## Ca3LaIn4 (space group P4/mmm)
r²SCAN results
5p orbital population per In atom (occupied states): 2.5
barycentre of the filled part of the In 5p band referenced to the Fermi energy: -1.56 eV

## LaY2Zn4Si4 (space group Immm)
r²SCAN results
unscreened plasma energy of the conduction electrons: 3.46 eV
lowest principal unscreened plasma frequency: 3.16 eV
lowest plasmon frequency: 14.67 eV
solar absorptance at zero transmittance: 47 %
daylight transmission at 10 nm thickness: 25 %
width of the photon-energy range with hyperbolic dispersion: 0.00 eV

## BaCuCrSe₃ (space group P2₁/m, No. 11)
r²SCAN results
linear pressure coefficient of Eg: 28.1 meV/GPa
calculated volumetric deformation potential of the energy gap: -1.41 eV
calculated slope of the minimum direct gap vs. ln(V/V0): -1.41 eV
slope of ln(magnetic moment) vs. ln(volume): 0.39
bulk modulus (K): 50.3 GPa

## V₄As₂N (space group Pbam, No. 55)
r²SCAN results
average Bader charge of V: 1.06 e
average Bader charge of As: -1.23 e
average Bader charge of N: -1.77 e

## PdCuAg4 (space group C2/m)
r²SCAN results
mean imaginary part of the interband dielectric function from 800 to 2500 nm: 4.8

## Si(CN₂)₂ (space group Pn-3m, No. 224)
r²SCAN results
electron band mass: 1.50 m₀

## YAu6Zn6 (space group Immm)
r²SCAN results
reflectivity for light of wavelength 450 nm: 67 %
reflectivity for light of wavelength 550 nm: 71 %
reflectivity for light of wavelength 633 nm: 71 %
reflectivity for light of wavelength 650 nm: 71 %

## Ba2In2SnBi4 (space group C2/m)
r2SCAN+rVV10 results
bismuth 6p density of states at the Fermi energy per eV per bismuth atom: 0.33

## TaVC (space group P3m1, No. 156)
r²SCAN results
bulk modulus: 250 GPa

## CsK₂O (space group P-1, No. 2)
r2SCAN+rVV10 results
E_form: -0.89 eV per atom

## BaCdGaF₇ (space group C2/c, No. 15)
r²SCAN results
E_above_hull: 1 meV per atom
cohesive energy: 4.43 eV per atom
density ρ: 5.41 g/cm3

## NiNbO₄ (space group I4₁md, No. 109)
r2SCAN+U results
E_form: -2.09 eV per atom

## CoNi₂ZnN (space group P4/mmm, No. 123)
r²SCAN results
CIE L*: 70
CIELAB red-green coordinate a*: 1
b*: 6
CIE 1976 a,b chroma: 6

## YPtGa₅ (space group P4/mmm, No. 123)
r²SCAN results
average Bader charge of Y: 1.53 e
average Bader charge of Pt: -1.43 e
average Bader charge of Ga: -0.02 e

## C15 EuPd₂
r²SCAN results
magnetic moment on the europium atom: 6.87 μB
magnetic moment on the palladium atom: -0.05 μB
experiment: ordered moment = 7 μB (single crystal, for Eu, magnetization)

## Mg3AgAu5 (space group P63/mcm)
r²SCAN results
resistivity–mean free path product along the worst axis: 12.3 ×10⁻¹⁶ Ω m²

## CaY₂SnO₆ (space group R3, No. 146)
HSE results
calculated band gap: 5.28 eV

## Sr₃Au₄Sb₄ (space group Immm, No. 71)
r2SCAN+rVV10 results
Au–Sb nearest-neighbor distance: 2.65 angstrom
Au–Au nearest-neighbor distance: 2.68 angstrom
Sr–Au nearest-neighbor distance: 3.49 angstrom

## Li₂ScCl₅ (space group Cmcm, No. 63)
HSE results
calculated band gap: 4.86 eV

## Sn₄TeSe₂S (space group P2/m, No. 10)
r2SCAN+rVV10 results
E_form: -0.37 eV per atom

## CaB₆O₁₀ (space group P2₁/c, No. 14)
r²SCAN results
VB1–VB2 splitting: 0.00 eV

## PtCu₄Au₂ (space group I4/mmm, No. 139)
r²SCAN results
resistivity–mean free path product along the worst axis: 13.0 ×10⁻¹⁶ Ω m²

## La₃Rh₄Sn₄ (space group Immm, No. 71)
r²SCAN results
unscreened plasma energy of the conduction electrons: 3.50 eV
lowest principal unscreened plasma frequency: 3.05 eV
lowest plasmon frequency: 13.00 eV
solar absorptance at zero transmittance: 45 %
daylight transmission at 10 nm thickness: 25 %
width of the photon-energy range with hyperbolic dispersion: 0.00 eV

## CrNi₃Pd₄ (space group C2/m, No. 12)
r²SCAN results
average Bader charge of Cr: 0.99 e
average Bader charge of Ni: 0.20 e
average Bader charge of Pd: -0.40 e

## Y4IrIn3 (space group P4/mmm)
r²SCAN results
bulk modulus (K): 71.1 GPa

## Nb3WTe6Se2 (space group Imm2)
r2SCAN+rVV10 results
N(EF): 0.37 per eV per atom

## Pd6Pt3Cu (space group P21/m)
r²SCAN results
Pd–Cu nearest-neighbor distance: 2.63 angstrom
Pd–Pd nearest-neighbor distance: 2.69 angstrom
Pd–Pt nearest-neighbor distance: 2.74 angstrom

## Mn₅CrO₁₂ (space group C2/m, No. 12)
r2SCAN+U+rVV10 results
linear pressure coefficient of Eg: -9.3 meV/GPa
calculated volumetric deformation potential of the energy gap: 0.42 eV
slope of ln(magnetic moment) vs. ln(volume): 0.09
bulk modulus (K): 45.4 GPa

## UOBr (space group R-3m)
r2SCAN+rVV10 results
σ_abs/V for a small spherical nanoparticle in water at λ = 400–700 nm: 12 μm²/μm³
σ_abs/V for a small spherical nanoparticle in water at λ = 700–1350 nm: 5.7 μm²/μm³

## Ag₃BiF₈ (space group P2, No. 3)
HSE results
calculated band gap: 0.57 eV

## ZrTa3Ni2 (space group Fmm2)
r²SCAN results
4d orbital population per Zr atom (occupied states): 3.2
barycentre of the filled part of the Zr 4d band referenced to the Fermi energy: -2.17 eV
5d orbital population per Ta atom (occupied states): 4.0
barycentre of the filled part of the Ta 5d band referenced to the Fermi energy: -2.06 eV
3d orbital population per Ni atom (occupied states): 8.7
barycentre of the filled part of the Ni 3d band referenced to the Fermi energy: -2.74 eV

## Er4PdGa12 (space group Im-3m)
r²SCAN results
mean Bader atomic volume of erbium: 16.0 Å3
mean Bader atomic volume of palladium: 20.4 Å3
mean Bader atomic volume of gallium: 18.7 Å3